DFT results

Formula; Space group; Case; expt.; Theory; Remark; Effective mass of electrons [m_e]
Mo2Nb2O11; R-3m, rhombohedral; in the unit cell of V2Mo2O11; -; r²SCAN+D3(BJ)-ATM; -; 0.65
Sn2Ge3SiN8; C2; -; -; PBE; -; 0.18
Si7Ge; P-43m; -; -; PBE; -; 0.29
Janus SnSSe; -; under biaxial strain of -0.5% in the (0001) plane; -; PBEsol+D3(BJ); -; 0.27
BaSr2Ti3O9; P-3m1; -0.5% biaxial strain in the (0001) plane; -; r²SCAN; -; 0.61
AlB5N6; Amm2; -; -; PBE+D3(BJ); doubtful; 1.02
Cd2SSe; P-4m2, tetragonal; under biaxial strain of -3.6% in the (001) plane; -; PBE; -; 0.08
Ge5HfN8; Pm, monoclinic; -; -; rSCAN; -; 0.26
AlGaO3; R3c, rhombohedral; under biaxial strain of +0.8% in the (0001) plane; -; GLLB-SC; -; 0.37
Mo2Se3Te; P-3m1, trigonal; -; -; GLLB-SC; -; 0.67
BaCaTi2O6; Amm2; -; -; PBEsol; -; 0.68
Nb2O5; Pmm2, orthorhombic; under biaxial strain of +0.5% in the (010) plane; Nb2O5 (α): electron mass = 4 m_e (oxygen-deficient, n-type, Seebeck effect); PBEsol; -; 0.57
Sc2InGaO6; R3; -; -; LDA; -; 0.43
SnCdO2; P4/nmm, tetragonal; in the unit cell of MgSnO2; -; r²SCAN+D3(BJ); -; 0.26
Ti2PbSrO6; P4/mmm, tetragonal; under 3 GPa pressure; -; r²SCAN; doubtful; 0.66
brookite TiO2; Pbca, orthorhombic; ε_[010] = +1.5%, uniaxial; unstrained TiO2 (anatase, I41/amd): electron mass = 1 m_e (smallest effective mass, slightly oxygen-deficient); GFN1-xTB (tight binding); doubtful; 2.84
Pb5Mg3O8; Imm2, orthorhombic; -; -; vdW-DF-C09; doubtful: it relaxed to a cell whose proportions differ from the given one's by over 8%; 0.49
AlBN2; Pmm2, orthorhombic; -; -; vdW-DF2; -; 0.57
Ge3SiO8; P2/m, monoclinic; under biaxial strain of +2.4% in the (010) plane; -; PBE+D3(BJ); -; 0.28
K2TeBr6; Fm-3m; at 2 GPa; -; PBE; -; 0.32
GaInP2; Cm, monoclinic; ε_[100] = +0.75%, uniaxial; GaInP2 (alloy, F-43m): electron mass = 0.092 m_e (film, optically detected cyclotron resonance); PBE; -; 0.07
ZnCd3F8; -; freestanding sheet; -; AM05; -; 0.60
SnSi6C7; R3m, rhombohedral; under biaxial strain of -1% in the (11-20) plane; -; PBE; -; 0.41
PbSi2C3; Imm2; -; -; PBE; -; 0.31